Ta3Os in Pm-3n, +1.5% uniaxial strain along [110] by r2SCAN meta-GGA → volume 17.1 Å³ per atom
Sc<sub>2</sub>Ru<sub>4</sub>GaZn in P4/mmm by PET-MAD-S 1.6 (machine-learned potential) → volume 14.9 Å³ per atom
CaIrPb<sub>2</sub> in Cmcm, (001) in-plane biaxial strain of -2% by r2SCAN meta-GGA → volume 24.0 Å³ per atom
Ir<sub>3</sub>AgCu<sub>4</sub> in Pmm2 by DFT (PBEsol) → volume 13.2 Å³ per atom
FeCo2B4 in Immm by HSE06 hybrid DFT (remark: doubtful) → volume 7.7 Å³ per atom
Sr<sub>2</sub>PbS<sub>3</sub> in Immm by r2SCAN meta-GGA → volume 27.3 Å³ per atom
ScInTe<sub>2</sub> in P-3m1 by SCAN → volume 31.5 Å³ per atom
CdHg7Te8 in C2/m, at 0.5 GPa by PET-MAD-S 1.6 (machine-learned potential) → volume 29.5 Å³ per atom
CuCoSnSe<sub>4</sub> in Imma by r2SCAN meta-GGA → volume 20.9 Å³ per atom
Pb2Mg2SSe3 in P4mm by PET-OMAD-S (machine-learned potential) → volume 24.1 Å³ per atom
Mg2Pd6B in Fm-3m, -1.5% uniaxial strain along [110] by SevenNet-l3i5 (machine-learned potential) → volume 15.0 Å³ per atom
BaNa2HfSe4 in I-42m by HSE06 hybrid DFT → volume 30.3 Å³ per atom
FeTeCl<sub>7</sub> in P1 by PET-OMat-S+D3(BJ) (machine-learned potential) → volume 28.3 Å³ per atom [observed: volume 29.35 Å³/atom (diffraction)]
C<sub>4</sub>Cl<sub>3</sub>CoO<sub>4</sub>Si in R3, -1.5% uniaxial deformation along [11-20] by r²SCAN+D3(BJ) → volume 18.7 Å³ per atom
Ru<sub>2</sub>PdNi<sub>3</sub>GeSi<sub>2</sub> in Amm2, ordered Amm2 structure with 67% unlike-atom pairs by PET-OMat-S (machine-learned potential) → volume 12.7 Å³ per atom
SrPbH<sub>2</sub>O<sub>2</sub>ClBr in P3m1, +1.6% uniaxial deformation along [11-20] by CHGNet 0.3.0 (machine-learned potential) → volume 20.1 Å³ per atom
ZnSb<sub>2</sub>O<sub>6</sub> in C2/m, under 10 GPa pressure by r2SCAN meta-GGA → volume 11.3 Å³ per atom [observed: ZnSb2O6 (P42/mnm) at ambient pressure: volume 11.19 Å³/atom (diffraction)]
Ca3Fe2O5Cl2 in I4/mmm by MACE-MPA-0 (machine-learned potential) → volume 14.8 Å³ per atom
wolframite-type NiMoO<sub>4</sub>, +0.8% uniaxial deformation along [010] by r2SCAN meta-GGA → volume 10.5 Å³ per atom
Ca2Ag5Al2 in P4/mmm by DFT-LDA → volume 19.2 Å³ per atom
C<sub>14</sub>H<sub>20</sub>CuF<sub>12</sub>N<sub>2</sub>O<sub>2</sub> in P2/c, under 1.5 GPa pressure by DFT-LDA → volume 8.1 Å³ per atom [observed: C14H20CuF12N2O2 (P2/c) at ambient pressure: volume 10.31 Å³/atom (295 K, diffraction)]
ScAuAl in P-62m by optPBE-vdW → volume 18.8 Å³ per atom
TaMn<sub>2</sub>P<sub>2</sub> in I4/mmm by SevenNet-l3i5 (machine-learned potential) (remark: doubtful: it relaxed to a cell whose proportions differ from the given one's by over 8%) → volume 13.1 Å³ per atom
Nb3Al in P4/mmm by r2SCAN meta-GGA → volume 17.4 Å³ per atom
Rh2CoAl3 in P4/mmm by r2SCAN meta-GGA → volume 12.6 Å³ per atom
PbCd<sub>3</sub>S<sub>3</sub>Se in R3m by DFT (PBEsol) → volume 27.8 Å³ per atom
La<sub>3</sub>YSc<sub>2</sub>O<sub>9</sub> in P3m1 by HSE06 hybrid DFT → volume 14.1 Å³ per atom
Al4RuCo4Ni in P4/mmm by DFT (PBEsol) → volume 11.6 Å³ per atom
BaSe<sub>2</sub>Mo<sub>2</sub>O<sub>11</sub> in Cmc2<sub>1</sub> by DFT (PBEsol) → volume 15.3 Å³ per atom
SiBi<sub>4</sub>Se<sub>7</sub> in P-3m1 by DFT-LDA → volume 25.7 Å³ per atom
Sc3Au2Ga in P4/mmm by SevenNet-l3i5 (machine-learned potential) → volume 19.7 Å³ per atom
ThCuPO in P4/nmm, (110) in-plane biaxial strain of +1% by MACE-MPA-0 (machine-learned potential) → volume 15.9 Å³ per atom